## trigonal ScMgB (No. 164)
r²SCAN+rVV10 results
bulk modulus: 78 GPa

## tetragonal Ti2NiSi2 (No. 127)
r2SCAN results
bulk modulus: 171 GPa

## hexagonal SmPt4Al6 (No. 187)
r2SCAN results
bulk modulus: 155 GPa

## orthorhombic TlO(OH) (No. 31)
r2SCAN results
bulk modulus: 104 GPa

## triclinic Mo12CrSi23 (No. 1)
r2SCAN results
bulk modulus: 216 GPa

## orthorhombic Y16Si31P (No. 42)
PBEsol results
bulk modulus: 88 GPa

## usovite (Ba2CaMgAl2F14)
r2SCAN results
bulk modulus: 73 GPa

## tetragonal Nb3Si
r²SCAN+rVV10 results
bulk modulus: 194 GPa

## Sc4Sb3Se (R-3m)
r²SCAN+rVV10 results
bulk modulus: 75 GPa

## monoclinic Li2HfMoO6 (No. 7)
r2SCAN results
bulk modulus: 89 GPa

## rhombohedral Ra4HfO6 (No. 167)
r2SCAN results
bulk modulus: 75 GPa

## orthorhombic LaPdIn2 (No. 63)
r2SCAN results
bulk modulus: 77 GPa

## monoclinic Y2RhGa3 (No. 8)
r²SCAN+rVV10 results
bulk modulus: 97 GPa

## La3Zn2Sn2 (Immm)
r²SCAN+rVV10 results
bulk modulus: 60 GPa

## monoclinic Pd8Au2Te (No. 12)
r2SCAN results
bulk modulus: 165 GPa

## monoclinic InVO2 (No. 12)
r²SCAN+U results
bulk modulus: 138 GPa

## tetragonal Ti5Si2Sb (No. 140)
PBEsol results
bulk modulus: 138 GPa

## trigonal Sc3CuGa2 (No. 164)
r²SCAN+rVV10 results
bulk modulus: 92 GPa

## Sc6Ni16Ge7 (Fm-3m)
r2SCAN results
bulk modulus: 162 GPa

## cubic Zr4BN3 (No. 221)
r²SCAN+rVV10 results
bulk modulus: 238 GPa

## orthorhombic Y2MoO6 (No. 19)
r²SCAN+U results
bulk modulus: 137 GPa

## triclinic Cu2Mg(PO4)2 (No. 1)
r²SCAN+U+rVV10 results
bulk modulus: 100 GPa

## VO2(M1) (No. 14)
r²SCAN+U+rVV10 results
bulk modulus: 224 GPa
experiment: bulk modulus 213 GPa (monoclinic M1, 300 K, high-pressure powder XRD)

## orthorhombic Ba5Bi2O2 (No. 62)
r2SCAN results
bulk modulus: 35 GPa

## cubic Dy4Cu3Ga (No. 229)
r2SCAN results
bulk modulus: 76 GPa

## triclinic Hg3GeO4 (No. 1)
r2SCAN results
bulk modulus: 37 GPa

## orthorhombic HfRh2Sn2 (No. 59)
r2SCAN results
bulk modulus: 142 GPa

## CoOs (Pmma)
r2SCAN results
bulk modulus: 299 GPa

## tetragonal TiGa2Al (No. 123)
r2SCAN results
bulk modulus: 111 GPa

## monoclinic Hf4C3 (No. 12)
r2SCAN results
bulk modulus: 194 GPa

## Bi7Ge8TaTe20 (Cm)
r²SCAN+rVV10 results
bulk modulus: 31 GPa

## triclinic CaY7Cr8Te8O48 (No. 2)
r²SCAN+U results
bulk modulus: 156 GPa